Calculated properties

Crystal & Symmetry & Method & Result & experiment \\
\hline
Cu$_3$Pt$_2$Sc$_3$ & P$\bar{6}$2m & GGA-PBEsol & density of states within about 0.4 eV of the Fermi energy 0.693 states/eV per atom & - \\
CdCl$_2$ & R$\bar{3}$m & r²SCAN & calculated energy gap 4.11 eV & band gap 6.4 eV (single crystal, near-normal-incidence reflectance) \\